Formula	Space group	System	Theory	Remark	Result	experiment
NbP	I4_1md	-	PBE	-	a 3.343 Å; unit cell dimension c 11.44 Å; crystallographic density D_x 6.437 g/cc; average distance from each atom to its closest neighbor 2.541 Å	a = 3.332 Å, density 6.5 g/cm³ (tetragonal, 298 K)
Zn3STe2	I4/mmm	-	LDA	-	DOS near E_F (about ±0.2 eV) 0.265 states/eV per atom	-
Sn5S3Te2	I4/mmm	-	HSEsol	-	computed energy band gap 0.00 eV	-
maricite-type NaMnPO4	-	-1.5% equibiaxial strain in (100)	PBEsol	not the ground state	average electron effective mass 1.23 mₑ	-
TbCr4In8	Fmm2	-	PBE	-	a 5.951 Å; b-axis lattice constant 13.71 Å; unit cell dimension c 13.75 Å	-
W3Ge2Si4	Cm	+2.25% equibiaxial strain in (001)	PET-OMat-S (machine-learned potential)	-	E_strain 17.20 meV/atom; average in-plane stress (tensile positive) 8.295 GPa	-
SrCa	Pm-3m	-	PET-OMat-S (machine-learned potential)	-	enthalpy of formation 0.03 eV/atom	-
Ga2Al3Sb5	Imm2	-1.5% equibiaxial strain in (100)	r²SCAN	-	direction-averaged hole mass m_h (harmonic mean) 0.175 mₑ; E_strain 5.042 meV/atom; average in-plane stress (tensile positive) -1.825 GPa	-
In	I4/mmm	+1.2% equibiaxial strain in (001)	PBE+D3(BJ)	-	average volume per atom 26.6 Å³ per atom	unstrained In (I4/mmm): volume 25.49 Å³/atom (diffraction)
wurtzite BeO	-	-1.6% [0001] uniaxial strain	PBEsol+D3(BJ)	-	E_strain 2.527 meV/atom; uniaxial stress (tension positive) -7.179 GPa	-
Rb6Fe2O5	Cm	-	PBE+U	-	largest local spin magnetic moment μ_spin 3.660 μB	-
HfTiO4	P2_1	-	r²SCAN	-	average electron effective mass 2.19 mₑ	-
YNi2Si2	I4/mmm	+2.25% equibiaxial strain in (001)	PBEsol	-	computed energy band gap 0.00 eV	-
HfZrO4	P-42_1m	-	r²SCAN	-	direction-averaged hole mass m_h (harmonic mean) 1.939 mₑ	-
wurtzite AlSb	-	+0.75% equibiaxial strain in (0001)	GW (G₀W₀@LDA)	-	computed lowest direct bandgap 1.247 eV	unstrained AlSb (F-43m): smallest direct gap 2.15 eV
Ca3Ag3AsP2	P-62c	-	PET-OMat-S (machine-learned potential)	-	isotropic aggregate V_S 2.712 km/s; θ_D from the mean sound velocity 326.3 K	-
Pd3Ag3Sn2	Pmm2	-	PBEsol	-	DOS near E_F (about ±0.2 eV) 0.381 states/eV per atom	-
TiSSe	-	isolated sheet	WC	-	work function Φ 5.56 eV	-
BaAgAs	P6_3/mmc	-	PBE	-	average volume per atom 28.9 Å³ per atom	volume 27.32 Å³/atom (diffraction)
Y2TaNbO8	C2	-	PBEsol	-	isotropic aggregate V_S 3.313 km/s; θ_D from the mean sound velocity 480.3 K	-
WMoCuAl5	P4/mmm	+1.5% equibiaxial strain in (110)	PBE	-	a 3.799 Å; unit cell dimension c 8.416 Å; crystallographic density D_x 6.539 g/cc; average distance from each atom to its closest neighbor 2.661 Å; min. W–1NN distance 2.661 Å; longest W–X distance (X = first-shell neighbor) 2.759 Å	-
Pb2ZrGeO6	Amm2	-3.6% equibiaxial strain in (100)	r²SCAN	-	average volume per atom 13.2 Å³ per atom	-
Ti2CuAl	P4/mmm	-	BLYP	doubtful: it includes the strain energy of another functional's geometry	enthalpy of formation -0.22 eV/atom	-
orthorhombic ZnSb	Pbca	pressure: 6 GPa	PBEsol	-	average volume per atom 21.8 Å³ per atom	ZnSb (Pbca) at ambient pressure: volume 24.41 Å³/atom (diffraction)
TiO2-II	Pbcn	-	PBEsol	-	computed energy band gap 2.69 eV	TiO2 (Pbcn): band gap 3.18 eV (powder, nanostructure, valence-loss EELS and UV-VIS diffuse reflectance)
S	R-3	-	r²SCAN+D3(BJ)	-	a 10.72 Å; unit cell dimension c 4.180 Å; crystallographic density D_x 2.304 g/cc; average distance from each atom to its closest neighbor 2.060 Å; shortest interatomic distance involving S 2.060 Å	a = 10.818, c = 4.28 Å (rhombohedral S6, hexagonal axes), density 2.14 g/cm³ (epsilon rhombohedral (S6 rings))
InGaAl2N4	I-4	+1.2% uniaxial strain along [100]	r²SCAN+D3(BJ)-ATM	-	softest optical mode frequency at q = 0 (negative if unstable) 183.0 cm⁻¹; direction-averaged optical dielectric constant 5.183; n_∞ (orientational average) 2.276	-
L11 NiCu	-	-	PBEsol	-	Fermi velocity averaged over the Fermi surface 3.512 10⁵ m/s	-
VGeSi	Fdd2	-	r²SCAN	-	average volume per atom 13.5 Å³ per atom	-
ZrSi3Ge4	Pm	-	PET-MAD-S 1.6 (machine-learned potential)	without LO-TO splitting	maximum zone-center phonon frequency (no LO-TO splitting) 517 cm⁻¹	-
Hf2TiMoN4	P4mm	pressure: 9 GPa	PBE	-	DOS near E_F (about ±0.2 eV) 0.470 states/eV per atom	-
Th2N2BrCl	P21/m	+3% biaxial strain in the (001) plane, other dimensions held	PBEsol	doubtful	direction-averaged hole mass m_h (harmonic mean) 1.113 mₑ	-